First-principles data

WRh (space group P4/nmm) by hybrid DFT (HSE06) => volume per atom 15 Å^3/atom
D1a WNi₄, +1% strain applied along the [100] axis by CHGNet 0.3.0 (machine-learned potential) => volume per atom 12 Å^3/atom; vs expt.: unstrained WNi4 (I4/m): volume = 11.67 Å³/atom (diffraction)
C49 HfSi₂ (space group Cmcm), biaxially strained by +1% in the (010) plane by DFT (r2SCAN) => volume per atom 16 Å^3/atom; vs expt.: unstrained HfSi2 (Cmcm): volume = 16.23 Å³/atom (diffraction)
TaS₂ (space group R3̄m), biaxially strained by -0.8% in the (0001) plane by r2SCAN+rVV10 => volume per atom 20 Å^3/atom; vs expt.: unstrained TaS2 (Fmm2): volume = 35.06 Å³/atom (diffraction)
Al₂B₂AsP₃ (space group Pm) by DFT (r2SCAN) => volume per atom 16 Å^3/atom
GaAl₃ (space group C2/m) by hybrid DFT (HSE06) => volume per atom 17 Å^3/atom
Ti₃N (space group P6₃22) by MACE-MPA-0 (machine-learned potential) => volume per atom 14 Å^3/atom
Cd₂ZnSe₃ (space group Cc) by revPBE0 => volume per atom 27 Å^3/atom
Ba₂Bi₃ (space group Immm), biaxially strained by -2% in the (001) plane by DFT-PBEsol => volume per atom 36 Å^3/atom; vs expt.: unstrained Ba2Bi3 (Immm): volume = 38.43 Å³/atom (293 K, diffraction)
TiTaZn₄ (space group P4/mmm) by DFT-PBEsol => volume per atom 15 Å^3/atom
Ag₅In (space group C2/m) by DFT (r2SCAN) => volume per atom 18 Å^3/atom
GdCuO₂ (space group P6₃/mmc) by hybrid DFT (HSE06) => volume per atom 16 Å^3/atom